Calculated properties

* paratellurite (tellurium(IV) oxide): r2SCAN+D4 mean atomic volume 14.7 Å³/atom; vs expt.: volume 14.66 Å³/atom (diffraction)
* triclinic MgHgCoWO₆ in P1, triclinic: r2SCAN+U mean atomic volume 13.4 Å³/atom
* tetragonal Ca₃La₂Ta₂N₆ in I4/mmm, tetragonal: r2SCAN meta-GGA mean atomic volume 19.1 Å³/atom
* cubic Li₂RhGe in F4̄3m, cubic: GGA-PBE mean atomic volume 13.2 Å³/atom
* Sr5Fe3O10 in P4/mmm: r2SCAN meta-GGA mean atomic volume 13.5 Å³/atom
* orthorhombic Cs₂CuInCl₆ in Imm2, orthorhombic: r2SCAN+rVV10 mean atomic volume 27.1 Å³/atom
* monoclinic C₄O₂N₄S₂ in C2/m, monoclinic: r2SCAN+D4 mean atomic volume 13.9 Å³/atom
* monoclinic CoThI₆ in C2, monoclinic: r2SCAN+U+rVV10 mean atomic volume 40.2 Å³/atom
* monoclinic Mg₄Mn₅(AsO₄)₆ in Pc, monoclinic: r2SCAN+U mean atomic volume 12.6 Å³/atom
* orthorhombic NbI₄ (niobium(IV) iodide) in Cmc2₁, orthorhombic: r2SCAN+rVV10 mean atomic volume 36.5 Å³/atom
* LiAuO2 in Pmna: GGA-PBE mean atomic volume 12.3 Å³/atom
* monoclinic Pt₂InSbS₂ in P2₁, monoclinic: r2SCAN meta-GGA mean atomic volume 19.5 Å³/atom
* orthorhombic Rb₃NbSe₂S₂ in Fmm2, orthorhombic: r2SCAN+rVV10 mean atomic volume 33.6 Å³/atom
* tetragonal BaRuO₄ in I4₁/a, tetragonal: r2SCAN+rVV10 mean atomic volume 16.4 Å³/atom
* orthorhombic Na₃Ga₂Bi₃ in Cmcm, orthorhombic: r2SCAN+rVV10 mean atomic volume 28.6 Å³/atom
* rhombohedral Li₄Mn₃O₈ in R3̄m, rhombohedral: r2SCAN+U mean atomic volume 9.2 Å³/atom